crystal & space group & functional & V/N [A^3/atom] & experiment \\
\hline
Ta$_5$VFeIr & Pmm2 & r²SCAN+rVV10 & 15.9 & - \\
WIr$_3$Co$_2$ & C2/m & GGA-PBEsol & 13.2 & - \\
CeTi$_2$O$_6$ & P$\bar{3}$1m & r²SCAN & 12.1 & CeTi2O6 (C2/c): volume = 12.28 Å³/atom (diffraction) \\
Pt$_3$PdSe$_8$ & R$\bar{3}$m & rev-vdW-DF2 & 22.9 & - \\
ordered Al$_{0.75}$In$_{0.25}$Se & Cm & LDA & 25.3 & - \\
Rb$_5$K$_3$Th$_2$Se$_8$ & P1 & GGA-PBEsol & 38.2 & - \\
AgCuAl$_3$ & I4mm & GGA-PBEsol & 15.0 & - \\
Zn$_4$Sn$_2$SiGeN$_8$ & Pm & GGA-PBEsol & 12.0 & - \\
CdHg$_5$Te$_6$ & P31m & Stillinger-Weber (force field) & 33.7 & - \\
NbW$_2$S$_3$Te$_2$Se & Cm & r²SCAN+D3(BJ) & 21.5 & - \\
2H-barium nickelate & P6₃/mmc & r²SCAN & 13.2 & volume = 13.20 Å³/atom (diffraction) \\
ZrSn$_2$Te$_2$Se$_4$ & Cm & r²SCAN+D3(BJ) & 28.7 & - \\
Ni2Al3 & I4/mmm & HSE06 & 12.5 & - \\
La$_3$Cu & Imm2 & r²SCAN & 30.2 & - \\
InAu$_2$Sb & Pmma & r²SCAN & 23.0 & - \\
KPb2C2O6F & P63/mmc & rVV10 & 14.4 & volume = 14.12 Å³/atom (296 K, diffraction) \\
LaAgCu & C2/m & PET-OMAD-S (machine-learned potential) & 20.9 & - \\
CuGaSe$_2$ & I$\bar{4}$2m & OFR2 & 23.2 & CuGaSe2 (I-42d): volume = 21.76 Å³/atom (293 K, diffraction) \\
TiAg$_4$ & Immm & SevenNet-l3i5 (machine-learned potential) & 17.7 & - \\
Y$_4$Co$_3$NiSn$_2$ & Cm & r²SCAN & 20.6 & - \\
Cs$_2$AgAuCl$_4$F$_2$ & Fmmm & HSE06 & 29.3 & - \\
Ti$_4$CrGe$_3$ & I4/mcm & r²SCAN & 15.0 & - \\
ordered Al$_2$Te$_{2.5}$S$_{0.5}$ & Cm & HSE06 & 32.9 & - \\
Nb3C2 & P4/mbm & r²SCAN-L & 12.2 & - \\
ordered PbSe$_{0.4}$Te$_{0.6}$ & R$\bar{3}$m & PET-MAD-S 1.6 (machine-learned potential) & 32.9 & - \\
ZnSiO$_3$ & Pnc2 & rigid-ion Morse (force field) & 8.9 & ZnSiO3 (C2/c): volume = 11.05 Å³/atom (diffraction) \\
SrLaPd2As2 & P-3m1 & GGA-PBEsol & 22.4 & - \\
Pd8Ga2Ge & Immm & r²SCAN & 15.0 & - \\
Mg8Pd2Sn3 & Cmmm & PET-OMat-S (machine-learned potential) & 22.7 & - \\
Zr$_4$AuGaN$_2$ & P$\bar{6}$m2 & PET-OMAD-S (machine-learned potential) & 15.9 & - \\
HfVGe & P4/nmm & PET-MAD-S 1.6 (machine-learned potential) & 16.5 & - \\
ScInAl & P$\bar{6}$m2 & GGA-PBEsol & 19.9 & - \\